Crystal  Symmetry  System  Theory  Remark  Result  experiment
InGaSeTe  P-6m2, no. 187  iodine atom occupying a tellurium lattice site (I_{Te}), 1 out of 8  PBE+D3(BJ)  -  cell length a 4.051 angstrom; cell length c 16.63 angstrom; avg. dopant–NN distance (3 neighbors) 2.968 angstrom; volumetric strain based on volume per atom 0.606 %  -
NbWAl6  P4/mmm, no. 123  -  PET-OMAD-S (machine-learned potential)  -  single-crystal elastic constant C11 173.1 GPa; single-crystal elastic constant C12 178.2 GPa; single-crystal elastic constant C13 60.51 GPa; single-crystal elastic constant C33 280.4 GPa; single-crystal elastic constant C44 90.00 GPa  -
r-BN  R3m  sheet, 4 layers  r2SCAN  doubtful  electron affinity χ 1.49 eV  BN (cubic, F-43m): electron affinity = -0.3 eV
Al3BN4  Cmc21, no. 36  -  HSE06  -  calculated largest eigenvalue gap in the neighborhood of the Fermi level 5.116 eV; calculated energy separation between the highest filled and lowest empty states 5.116 eV  -
Li4SO  P4/mmm, no. 123  -  MS2  doubtful: the cell and its end members may not have kept one structure  ΔE_mix vs. Fm-3m Li2O and Fm-3m Li2S 124.7 meV/atom  -
KScO2  R-3m, no. 166  europium atom occupying a potassium lattice site (Eu_{K}), 1 out of 7  LDA  -  substitution energy E_sub 0.03 eV  -
Cd3ZnTe4  P-43m, no. 215  gallium atom occupying a zinc lattice site (Ga_{Zn}), 1 out of 4  PBEsol  doubtful  total magnetization of the cell 0.499 Bohr magnetons; maximum site-projected spin moment 0.109 Bohr magnetons  -
CoAg(110)  P4/nmm, no. 129  7.7 Å slab  PBEsol  -  specific surface energy 1.57 J m⁻²  -
ruthenium diboride(100)  Pmmn, no. 59  14.2 Å slab  PBE  -  electronic density of states near the Fermi level (within about 0.2 eV) 0.263 states/eV per atom  -
Al5P3N2(11-20)  R3m, no. 160  7.2 Å slab  PBEsol  -  calculated band gap 1.49 eV  -
corderoite (Hg3S2Cl2)  I213  Se substituting for Cl, 25% Se  mBJ  -  total magnetization of the cell 1 Bohr magnetons; maximum site-projected spin moment 0.533 Bohr magnetons  -
CoNiSi4  R-3m, no. 166  -  PBE  -  electronic density of states near the Fermi level (within about 0.2 eV) 0.182 states/eV per atom  -
Hf2TiS6  P-3m1  In substituting for Hf, 12.5% In  LDA  doubtful  total magnetization of the cell 0.031 Bohr magnetons; maximum site-projected spin moment 0.002 Bohr magnetons  -
MgCdZn2S4(11-20)  P3m1, no. 156  9.8 Å slab  PBE  -  electron affinity χ 3.46 eV  -
SnSiO4  Cmmm  (010) surface, 6.4 Å film  r2SCAN  -  IP 7.84 eV  -
ferroelectric orthorhombic hafnium oxide(100)  -  7.9 Å slab  r2SCAN  doubtful: it includes the strain energy of another functional's geometry  specific surface energy 1.53 J m⁻²  -
BaSrO2  P4/mmm  -  PBEsol  -  cell length a 3.790 angstrom; cell length c 5.354 angstrom; mass density 5.547 g/cm^3; average nearest-neighbor distance 2.677 angstrom; minimum distance between any two atoms 2.677 angstrom  -
CoNiGeSi3  R3m  (11-20) surface, 5.7 Å film  PBEsol  -  specific surface energy 1.62 J m⁻²  -
niobium pentoxide(010)  Pmmn, no. 59  12.9 Å slab  PBEsol  -  IP 5.80 eV  Nb2O5 (phase not stated): ionisation energy = 7.79 eV
Ge3CSi12  R3, no. 146  -  PBE  -  electronic density of states near the Fermi level (within about 0.4 eV) 0.184 states/eV per atom; ΔE_mix vs. R-3 GeSi3 and R-3 CSi3 49.55 meV/atom  -
Fe2AsI  P4mm, no. 99  2D slab, 2-layer-thick film  PBE+D3(BJ)  doubtful  vacuum work function 5.15 eV  -
Mg2Mn2N  P4/mmm, no. 123  -  PBE  not the ground state  cell length a 4.343 angstrom; cell length c 3.665 angstrom  -
Sr2HfRuO6  I4/m  (100) surface, 5.6 Å film  PBEsol  -  maximum site-projected spin moment 0.858 Bohr magnetons  -
tantalum diselenide  P63/mmc, no. 194  2D slab, 3-layer-thick film  optB88-vdW  -  calculated band gap 0.00 eV  bulk TaSe2 (P63/mmc): band gap = 0 eV (a metal, no gap)